DFT results

Compound  Symmetry  System  Method  Remark  Calculated bandgap energy [eV]  experiment
NiBiTe  Pmn2_1, No. 31  (110) facet, 12.7 Å film  HSEsol  -  0.00  -
Cu3AsS4  Fmm2  -  WC  -  0.00  Cu3AsS4 (Pmn21): band gap 1.24 eV
Rh2Sn  Pnma  -  HSE12  -  0.00  -
Fe4Si3Ge5  C2  -  HSE06  -  0.76  -
Fe3As  Pm-3m, No. 221  -  PBEsol  -  0.00  -
MgPd4Sn2  R-3m, No. 166  (0001) facet, 7.2 Å film  HSE06  -  0.00  -
CaB2F8  C2/m, No. 12  -  HSE06  -  10.44  -
OsBiSe  P2_1/c, No. 14  -  rev-vdW-DF2  -  0.59  -
Cu2GeSe2Te  Imm2, No. 44  (100) facet, 6.1 Å film  HSE06  -  0.00  -
SrPbZr2Se6  Pmn2_1, No. 31  -  HSE06  -  1.20  -
TaW5Mo4  P4/mmm, No. 123  (110) facet, 8.9 Å film  BEEF-vdW  -  0.00  -
WPt3  Pmmn, No. 59  (100) facet, 9.1 Å film  r2SCAN  -  0.00  -
SrPd4Si4  -  (100)-oriented slab, about 8 Å thick (on the ordered crystal's own axes)  HSE06  -  0.00  -
ThC  -  (001)-oriented slab, about 8 Å thick, with Y for the outermost Th  HSE12s+SOC  -  0.00  -
MgCdZn4S6  Cm  -  HSE06  -  3.23  -
YFe2Ge2  I4/mmm, No. 139  -  PBEsol  -  0.00  band gap 0 eV (a metal, no gap)
CoNi2  -  (001)-oriented slab, about 12 Å thick ({111} on the underlying cubic axes)  r2SCAN  -  0.00  -
Ti2ZrCoRh2  I4mm  -  HSE12  -  0.00  -
SrCo2Sb2  I4/mmm, No. 139  (101) facet, 4.0 Å film  HSE06  -  0.00  -
RaAg2SiSe4  I222, No. 23  (001) facet, 4.2 Å film  PBEsol  -  2.09  -
ordered GaAlTe1.5Se1.5  P1, No. 1  -  sX-LDA  -  0.99  -
SiTe  R-3m, No. 166  two-dimensional structure, 1 layer  HSE06  -  0.00  bulk SiTe (amorphous): optical gap 1.24 eV (mobility edge to mobility edge transition, pump-probe reflectivity)
TiMnTe8  P422, No. 89  -  HSE06  doubtful: it relaxed to a cell whose proportions differ from the given one's by over 8%  0.00  -
TaNi2AlGe2  I4mm, No. 107  -  HSEsol  -  0.00  -